Simulation summary

Crystal & Space group & Case & Theory & Remark & Result & experiment \\
\hline
orthorhombic Eu$_2$Ir$_2$GaC & Immm & - & r2SCAN & - & elongation of the Wulff polyhedron 1.37; degree of flatness of the equilibrium particle shape 1.24; mean specific surface energy of the Wulff polyhedron 1.16 J/m²; E$_f$ of a 5 nm nanoparticle -0.432 eV/atom; sphericity of the Wulff shape 0.89 & - \\
orthorhombic KSrRu$_4$P$_4$(001) surface & Cmmm & - & RPBE & - & N adsorption energy (RPBE) -0.64 eV & - \\
rhombohedral NaLi$_2$BiCl$_6$ & R-3 & - & r2SCAN+rVV10 & - & effective hole mass m$_h$* along the direction of largest mass 7.06 m_e; VB1–VB2 splitting at the VBM 0.54 eV; minimum energy separation to the next conduction band for states near the CBM 0.00 eV; minimum VB1–VB2 splitting over states near the VBM 0.43 eV & - \\
Au$_3$Pd/Pd/Pt(111) surface under +1.5% strain at 400 °C and 10000 Pa & - & - & RPBE & counted from water less hydrogen & ΔE(O*) 2.54 eV & - \\
tetragonal Pb$_2$LaF$_7$ & I4/mmm & - & HSE06 & - & calculated band gap 5.97 eV & - \\
CuScSe2 & P3m1 & - & HSE06+D3 & - & calculated band gap 1.52 eV & - \\
Ba2ZnAsN & P21/m & (10-1) surface & r2SCAN+rVV10 & - & ionization potential (semilocal DFT) 2.07 eV; electron affinity χ from a semilocal functional 1.20 eV & - \\
hexagonal MgAlB$_4$ & P6/mmm & - & PET-OMat, on slabs that it relaxed and DFT didn't & - & weighted surface energy of the Wulff shape (slabs relaxed by MLIP only) 1.80 J/m²; A$_{hkl}$/A$_{total}$ of the dominant {hkl} form in the Wulff construction (MLIP-only slab relaxation) 48 %; equilibrium crystal shape (ECS) flatness with MLFF-only slab relaxation 1.48; elongation ratio of the Wulff construction (ML-potential-relaxed slabs, no DFT relaxation) 1; equilibrium morphology sphericity from slabs optimized solely with a machine learning force field 0.93 & - \\
half-Heusler LiMgAs & - & - & HSE06 & - & calculated band gap 1.94 eV & - \\
NaSn2O2F5 & C2/m & - & r2SCAN+rVV10, averaged at 300 K & - & average hole effective mass 10.96 m_e & - \\
tetragonal Bi$_2$O$_2$Te (bismuth oxytelluride) & I4/mmm & - & HSE06 & - & calculated band gap 0.35 eV & - \\
TaBO4 & I41/amd & - & r2SCAN & - & atomic volume 8.8 Å³ per atom & volume 8.82 Å³/atom (diffraction) \\
Si: silicon with 2 Cu and 1 H added, and 1 Si removed, in charge state +1, structure 47cdc3 & - & - & our DFT code (PBEsol) & - & relative energy (starting structure = 0) -1.48 eV & - \\
monoclinic Ti$_2$WB$_6$ & C2/m & hydrogen interstitial & r2SCAN & - & H binding energy (one added atom) -2.01 eV; relaxation volume Ω$_{rel}$ of an interstitial hydrogen atom 2.2 Å³; change in total magnetization of the cell upon insertion of one H atom 0.00 Bohr magnetons & - \\
BaPt2As2 & P4/mmm & - & r2SCAN & the magnetic order is undecided & largest atomic magnetic moment 0.14 Bohr magnetons; saturation magnetic polarisation J$_s$ 0.04 T; spin polarization ratio at the Fermi energy (absolute value) 12 %; energy of the lowest non-ferromagnetic order relative to the ferromagnetic state 2 meV per magnetic atom & - \\
SiO2: α-quartz with 2 H added, in charge state +2, structure e2789e & - & - & our DFT code (PBEsol) & - & relative energy (starting structure = 0) -0.75 eV & - \\
InZrF7 & P21 & - & r2SCAN+rVV10 & - & electron density-of-states effective mass 6.23 m_e; minimum directional electron effective mass 2.45 m_e; maximum directional electron effective mass 15.89 m_e; vertical energy gap from the conduction band edge to the next band up 0.16 eV; hole density-of-states effective mass 27.20 m_e; hole effective mass in the lightest direction 30.08 m_e & - \\
3-fold V$_O$ beside both dopants in (Sc, Al) co-doped HfO$_2$ (4 nm) on SiO$_2$ (3.35 nm) & - & - & VASP (PBEsol, Makov-Payne) & - & E$_B$ 1.93 eV; memory window ΔV$_{th}$ 3.04 V; log10 of the retention time in seconds 4.08; log10 erase time (s) -4.72 & - \\
SnTe3O8 & Ia-3 & - & r2SCAN & - & formation energy from the elements -1.28 eV/atom & formation enthalpy -1642 kJ/mol (cubic, 298 K, transpiration and drop calorimetry) \\
naquite (iron monosilicide) & - & - & r2SCAN & - & atomic volume 11.0 Å³ per atom & - \\
Nd3CuAl5 & P2/m & - & r2SCAN & - & density ρ 5.16 g/cm^3; E$_{hull}$ (compound itself excluded from the hull) 30 meV atom⁻¹; DOS(E$_F$) 0.49 per eV per atom & - \\
monoclinic Er$_2$Rh$_2$ZnGa$_3$ & Cm & - & r2SCAN & - & formation energy from the elements -0.80 eV/atom & - \\
Th3SnB & Pm-3m & (310) surface & r2SCAN+rVV10 & - & surface energy σ 1.30 J/m² & - \\
rhombohedral EuFeF$_6$ & R-3 & - & r2SCAN & - & magnetization M 1.38 μ_B/atom & - \\
KLaHfO4 & P4/nmm & - & r2SCAN & - & density ρ 6.16 g/cm^3; E$_{hull}$ (compound itself excluded from the hull) 14 meV atom⁻¹; cohesion energy 6.55 eV/atom & - \\
trigonal TiNbB$_2$S$_2$ & P3m1 & - & r2SCAN & - & magnetization M 0.00 μ_B/atom & - \\
monoclinic CaNd$_2$Pd$_2$ & C2/m & - & r2SCAN & 4f moments left out & largest atomic magnetic moment 0.09 Bohr magnetons; saturation magnetic polarisation J$_s$ 0.05 T; spin polarization ratio at the Fermi energy (absolute value) 5 %; energy of the lowest non-ferromagnetic order relative to the ferromagnetic state 18.9 meV per magnetic atom & - \\
NiPtSn2 & P-6m2 & (11-20) surface & learned potential, on a structure that it relaxed and DFT didn't & - & E$_{ads}$ of CH$_3$ (MLIP energy and geometry, no DFT relaxation) 0.47 eV & - \\
cubic BaSrPt$_4$ & F-43m & - & PBE & - & density ρ 13.23 g/cm^3; E$_{hull}$ (compound itself excluded from the hull) 13 meV atom⁻¹; cohesion energy 5.07 eV/atom; DOS(E$_F$) 0.73 per eV per atom & - \\
hexagonal boron nitride with substitutional carbon at B(-1,-1), B(0,0), B(1,1), N(-1,-1), N(-2,-2) and N(0,0), oxygen at N(-1,0) and beryllium at B(1,0) under an applied strain of (+1.8%, +1.8%) & - & - & ΔSCF with r2SCAN (spin-purified singlet) & - & zero-phonon energy E$_{ZPL}$ 2.548 eV & - \\
hexagonal CsThAu$_4$ & P6/mmm & - & r2SCAN & - & formation energy from the elements -0.54 eV/atom & - \\
zircon-type ZrSiO$_4$ & - & - & r2SCAN & - & density ρ 4.63 g/cm^3; E$_{hull}$ (compound itself excluded from the hull) -41 meV atom⁻¹ & density 4.7 g/cm³ (zircon, mineral) \\